Simulation summary

[DFT (PBEsol)] Cr1 Pb3 Se1 Te3 (space group R3m): ΔHf = -0.25 eV per atom
[DFT (r2SCAN)] Al1 Cu1 Y4 Zn2 (space group R-3m): ΔHf = -0.37 eV per atom
[AM05] Ni6SnPb (space group Cmmm): ΔHf = -0.06 eV per atom
[MACE-MPA-0+D3(BJ) (machine-learned potential)] Al4CO4 (space group Cmc21): ΔHf = -2.43 eV per atom [measured: formation enthalpy = -2.652 eV/atom (powder, 298.15 K, vapour pressure measurements)]
[PET-OMat-S (machine-learned potential)] CsKNa2S2 (space group P4mm): ΔHf = -1.07 eV per atom
[DFT (r2SCAN)] ordered Mg0.25Hg0.75S0.75Se0.25 (space group R3m): ΔHf = -0.58 eV per atom
[DFT (PBEsol)] Hg3 S2 Se1 (space group C2/c): ΔHf = -0.15 eV per atom
[mBEEF] La1 Mo1 N3 (space group Cmcm): ΔHf = -1.03 eV per atom
[hybrid DFT (HSE06)] Se1 Si1 Y2 (space group R-3m) (remark: doubtful: it includes the strain energy of another functional's geometry): ΔHf = -1.51 eV per atom
[SOGGA] Ra1 Se2 Sr1 (space group R-3m): ΔHf = -1.92 eV per atom
[PBEsol+D3(BJ)] AlSbO4 (space group Cmcm) (remark: doubtful: it includes the strain energy of another functional's geometry): ΔHf = -1.94 eV per atom
[hybrid DFT (HSE06)] Ca1 F6 Sn1 (space group P312) (remark: doubtful: it includes the strain energy of another functional's geometry): ΔHf = -3.18 eV per atom
[vdW-DF-cx] Mo3 Ni1 Rh2 (space group P-6m2) (remark: doubtful: it includes the strain energy of another functional's geometry): ΔHf = -0.03 eV per atom
[vdW-DF-cx] Pb4SSe2Te (space group P2/m) (remark: doubtful: it includes the strain energy of another functional's geometry): ΔHf = -0.51 eV per atom
[WC] Rb4TeSeS4 (space group Cm) (remark: doubtful: it includes the strain energy of another functional's geometry): ΔHf = -0.81 eV per atom
[hybrid DFT (HSE06)] Au1 Ba1 Sn1 Zn2 (space group I4mm) (remark: doubtful: it includes the strain energy of another functional's geometry): ΔHf = -0.47 eV per atom